{"formula": "NiIr3", "sg": "Pm-3m, No. 221", "xc": "LDA", "remark": "doubtful", "net spin moment [Bohr magnetons per atom]": 0.3}
{"formula": "ScIrFeGa", "sg": "F-43m, No. 216", "xc": "r2SCAN", "net spin moment [Bohr magnetons per atom]": 0.5}
{"formula": "AgNi2AlO4", "sg": "I-42m, No. 121", "case": "(110) plane strained biaxially by +1.2%", "xc": "PBEsol+SOC", "net spin moment [Bohr magnetons per atom]": 0.5}
{"formula": "CrHfAs2", "sg": "P-3m1", "case": "+2% biaxial strain in the (0001) plane", "xc": "AM05", "net spin moment [Bohr magnetons per atom]": 0.0}
{"formula": "hexagonal Mn3Ge", "sg": "P63/mmc, No. 194", "case": "uniaxially strained by -1.5% along [0001]", "xc": "PBEsol", "net spin moment [Bohr magnetons per atom]": 1.1, "experiment": "unstrained Mn3Ge (D0_22, I4/mmm): saturation moment per atom 0.23 μB (298 K, composition Mn3.4Ge)"}
{"formula": "GaPV2O8", "sg": "C2/m, No. 12", "xc": "WC", "net spin moment [Bohr magnetons per atom]": 0.2}
{"formula": "Ce3AlN", "sg": "Pm-3m, No. 221", "xc": "AM05", "net spin moment [Bohr magnetons per atom]": 0.3}
{"formula": "MgV2Br6", "sg": "C2/m", "xc": "LDA", "remark": "not the ground state", "net spin moment [Bohr magnetons per atom]": 0.7}
{"formula": "CuMn2SnO6", "sg": "R3", "xc": "PBEsol", "net spin moment [Bohr magnetons per atom]": 0.7}
{"formula": "VSnS2Se2", "sg": "P-3m1, No. 164", "xc": "rVV10", "net spin moment [Bohr magnetons per atom]": 0.2}
{"formula": "Mn2CoAl", "sg": "F-43m", "case": "+0.5% uniaxial strain along [001]", "xc": "WC", "net spin moment [Bohr magnetons per atom]": 1.9, "experiment": "unstrained Mn2CoAl (F-43m): saturation moment per atom 0.5 μB (polycrystal, 5 K, SQUID magnetometry)"}
{"formula": "MoMn2Al", "sg": "Fm-3m, No. 225", "case": "(001)-plane biaxial strain: -4.5%, cell clamped out of plane", "xc": "LAK", "remark": "doubtful", "net spin moment [Bohr magnetons per atom]": 1.3}